Formula & Space group & Case & Functional & Remark & Result & experiment \\
\hline
Mg2Cd2TeSe3 & Fmm2 & - & HSE06 hybrid DFT & - & calculated E_g 2.3 eV & - \\
rhombohedral CsRb2Ag3BiSb & R3m & - & WC & doubtful: it includes the strain energy of another functional's geometry & ΔE_f -0.3 eV atom⁻¹ & - \\
rhombohedral Cu3NbSe3Te & R3m & - & HSE06 hybrid DFT & - & calculated E_g^dir 2.609 eV; median optical transition energy 5.196 eV & - \\
tetragonal ZrSeS & P-4m2 & uniaxial ε_[100] = +1%, ε_⊥ = 0 & GFN1-xTB (tight binding) & - & strain energy 0.362 meV per atom; uniaxial stress (tension positive) 0.470 GPa & - \\
monoclinic Na6Si2O7 & P2/c & -1% (001) biaxial strain & GW (G0W0 from r2SCAN) & - & calculated E_g^dir 6.212 eV & - \\
tetragonal Sn3PdNi12 & P4/mmm & - & DFT (PBEsol) & - & mass density 9.928 g/cm³; average nearest-neighbor distance 2.568 Å; unit cell dimension a 3.666 Å; cell length c 14.52 Å; average of the 12 shortest interatomic distances from the Pd site 2.550 Å & - \\
trigonal GeSi5 & P-3m1 & uniaxial ε_[0001] = +2%, ε_⊥ = 0 & DFT-LDA & doubtful: the gap is so narrow that the bands may be inverted & m_e* 0.27 mₑ & - \\
monoclinic NbW4PtAl2 & Pm & - & PET-OMAD-S (machine-learned potential) & - & ΔE_f -0.1 eV atom⁻¹ & - \\
rhombohedral Sr3Sb2O8 & R-3m & ε_biax = +2% in the (0001) plane, all other strains zero & evGW@r2SCAN & - & calculated E_g 5.6 eV & - \\
monoclinic Au3Ni4 & C2/m & ferromagnetic configuration & AM05 & - & net spin moment 0.2 μB/atom & - \\
monoclinic MnBr2 & C2/m & - & r2SCAN+D3(BJ) & - & average of the 3 shortest interatomic distances from the Br site 2.681 Å & - \\
orthorhombic Ga2SiSe & Aem2 & - & DFT (PBEsol) & - & transverse acoustic velocity v_T in polycrystalline form 2.718 km s⁻¹; θ_D^el 315.3 K & - \\
hexagonal PdIn & P6/mmm & - & HSE06 hybrid DFT & - & bulk elastic modulus 106 GPa & - \\
orthorhombic Zr2TaVGe2 & Immm & - & r2SCAN meta-GGA & - & mass density 8.758 g/cm³; average nearest-neighbor distance 2.703 Å; unit cell dimension a 3.690 Å; b lattice parameter 3.898 Å; cell length c 14.75 Å; average of the 5 shortest interatomic distances from the Zr site 2.784 Å & - \\
tetragonal Ba2CaSn2O7 & I4/mmm & under 10 GPa & HSE06 hybrid DFT & - & unit cell dimension a 4.004 Å; cell length c 20.78 Å; mass density 6.620 g/cm³; average nearest-neighbor distance 2.154 Å; average of the 12 shortest interatomic distances from the Ca site 2.777 Å & - \\
Mn5Ni & P63/mmc & - & MACE-MPA-0 (machine-learned potential) & - & volume per atom 12 Å^3/atom & - \\
Pb2Te3 & P1 & - & DFT (PBEsol) & - & volume per atom 32 Å^3/atom & - \\
orthorhombic SrNa2SiTe4 & I222 & at the lattice parameters of SrAg2SiTe4 & HSE06 hybrid DFT & - & calculated E_g 1.6 eV & - \\
trigonal In4Ga2Te3Se3 & P3m1 & - & PET-MAD-S 1.6+D3(BJ) (machine-learned potential) & - & bulk elastic modulus 22 GPa & - \\
orthorhombic MoRu3Ni2 & Amm2 & uniaxial strain ε = -2% along [100] & r2SCAN meta-GGA & - & maximum first-shell bond length around molybdenum 2.764 Å; mean ε_trans 0.594 % & - \\
Ir4Sb4TeS3 & R3 & - & DFT (PBEsol) & - & ΔE_f -0.5 eV atom⁻¹ & - \\
tetragonal XeF2 & I4/mmm & uniaxial ε_[001] = +1.5%, ε_⊥ = 0 & HSE06+D3 & - & calculated E_g 4.8 eV & - \\
β-SnS & - & - & mBJ & - & calculated E_g^dir 1.235 eV & SnS (orthorhombic puckered-layer (Pmcn), Pnma): smallest direct gap 1.28 eV (300 K, polarized reflection/transmission) \\
trigonal ordered GaP0.5As0.5 & P3m1 & - & r2SCAN meta-GGA & without LO-TO splitting & maximum zone-center phonon frequency (no LO-TO splitting) 374 1/cm & - \\